Simulation summary

PtCu$_3$ [Pm$\bar{3}$m], Bi$_{\mathrm{Pt}}$, 1 out of 8 by GGA-PBEsol → ΔE$_{sub}$ 1.35 eV
Sr$_2$RuH$_6$ [Fm$\bar{3}$m], (110) surface, 8.0 Å thin film by TM → conduction band minimum below the vacuum level 2.14 eV
Au2Zn3Sn2 [P63/mmc], In substituting for Sn, 1 in 12 by r2SCAN meta-GGA → ΔE$_{sub}$ -0.50 eV
Ti3AgS6 [R-3], (11-20) surface, 11.7 Å film by DFT-LDA → density of states within about 0.2 eV of the Fermi energy 0.402 states/eV per atom
pyrochlore Sc$_2$Si$_2$O$_7$ [Fd$\bar{3}$m] by GGA-PBEsol → volume 9.1 Å^3/atom [expt.: Sc2Si2O7 (C2/m): volume = 11.47 Å³/atom (diffraction)]
Cd$_2$Zn$_3$O$_5$ [Imm2], Ga$_{\mathrm{Cd}}$, 1 out of 6 by DFT-LDA (remark: doubtful: it includes the strain energy of another functional's geometry) → ΔE$_{sub}$ -1.90 eV
Ga$_5$AlN$_5$As [Cm], C$_{\mathrm{N}}$ (site 3 of 5), 1 out of 15 by GGA-PBEsol → density of states within about 0.4 eV of the Fermi energy 0.027 states/eV per atom
Zn7Se6Te [Imm2], neutral Zn vacancy (site 3 of 4), 28-atom cell by r2SCAN meta-GGA → average outward movement of the atoms coordinating the defect site -0.151 angstrom, largest displacement of a host atom 0.164 angstrom
Ca$_3$ZnN [Pm$\bar{3}$m], S$_{\mathrm{N}}$, 1 out of 8 by r²SCAN+D3(BJ)-ATM → density of states within about 0.4 eV of the Fermi energy 0.596 states/eV per atom
SrNi2Si2N [I4/mmm], Ca substituting for Sr, 1 in 5 by SOGGA11 (remark: doubtful: it includes the strain energy of another functional's geometry) → ΔE$_{sub}$ -0.10 eV
La4CoBiSb [Amm2] by GGA-PBEsol → volume 28.8 Å^3/atom
NiSiSe [Pca2$_1$], (010) surface, 11.4 Å thin film by BEEF-vdW → conduction band minimum below the vacuum level 5.30 eV
PdSnSe$_4$ [C2/m], two-dimensional crystal, thickness of 4 layers by r2SCAN meta-GGA → conduction band minimum below the vacuum level 5.12 eV
In$_2$Ga$_4$P$_3$As$_3$ [P1], Mg$_{\mathrm{In}}$ (next to 2 As and 2 P), 1 out of 4 by AM05 (remark: doubtful: it includes the strain energy of another functional's geometry) → ΔE$_{sub}$ -0.04 eV
K4Ba4Hg4BiSb3 [P-43m] by r2SCAN meta-GGA → volume 36.2 Å^3/atom
alpha-Ta$_5$Si$_3$ [I4/mcm], Pb$_{\mathrm{Si}}$ (9-fold site), 8.33% Pb doping by r2SCAN meta-GGA → density of states within about 0.4 eV of the Fermi energy 0.354 states/eV per atom
Ba$_4$BiP [P4/mmm], Va$_{\mathrm{Bi}}$ (q = 0), supercell of 24 atoms by r2SCAN meta-GGA → average outward movement of the atoms coordinating the defect site 0.007 angstrom, largest displacement of a host atom 0.020 angstrom
Sc$_2$ZnAl$_3$ [R$\bar{3}$m], Lu$_{\mathrm{Sc}}$, 1 out of 8 by PET-MAD-S 1.6 (machine-learned potential) → ΔE$_{sub}$ 0.17 eV
HfTi$_3$Pd$_2$ [P4mm], (110) surface, 4.4 Å thin film by r2SCAN meta-GGA → work function 4.12 eV
Hg$_2$Zn$_6$Se$_5$STe$_2$ [P1], far configuration by SCAN0 → calculated largest E$_g$ near the Fermi energy 1.926 eV, calculated energy gap between occupied and unoccupied states 1.926 eV
MgCdHgTe$_3$ [Cm], (010) surface, 6.9 Å thin film by SCAN+rVV10 → valence band maximum below the vacuum level 5.47 eV
MnBi$_2$S$_4$ [I4$_1$/amd], Cd$_{\mathrm{Bi}}$, 1 out of 8 by r2SCAN meta-GGA → calculated largest E$_g$ near the Fermi energy 1.916 eV, calculated energy gap between occupied and unoccupied states 0.000 eV
Ag$_2$AsSe$_3$ [Imm2], (010) surface, 18.0 Å thin film by r2SCAN meta-GGA → density of states within about 0.2 eV of the Fermi energy 0.404 states/eV per atom
TaW5 [C2/m], (110) surface, 9.0 Å film by HSE06 hybrid DFT → density of states within about 0.2 eV of the Fermi energy 0.588 states/eV per atom